Calculated properties

We ran DFT-r2SCAN on CaTa2O6 (P2/c) and found that its net magnetic moment μ is 0.00 μB per atom.
We ran DFT-HSE06 on LaSr2N2Cl (No. 164) and found that its calculated smallest valence-to-conduction band separation at the same k-point is 2.03 eV, its mass per unit volume is 4.91 g/cm³ and its formation energy with respect to competing phases is 10 meV per atom.
When IrTlSe2 (No. 166) is calculated with r2SCAN+rVV10, the V/N is 22.7 Å³/atom.
We ran BEEF-vdW against the same mixture on ScLuF6 (No. 225) (compare: mixture) and found that its formation energy from competing phases (BEEF-vdW) is -12 meV per atom.
When Lu2NiIr3 (R-3m) is calculated with DFT-PBE, the V/N is 16.9 Å³/atom.
We ran r2SCAN+rVV10 on IBr (No. 63) and found that its mass per unit volume is 4.71 g/cm³, its formation energy with respect to competing phases is -21 meV per atom and its cohesive energy is 1.54 eV/atom. When IBr (Cmc21) is measured, the density is 4.42 g/cm³ (298 K).
When HfAsTe (Immm) is calculated with r2SCAN+rVV10, the formation energy is -0.93 eV/atom.
When FeAsO4 (No. 74) is calculated with r2SCAN+U, the V/N is 10.9 Å³/atom. Measurements on FeAsO4 (P21/c) find a volume of 12.36 Å³/atom (diffraction).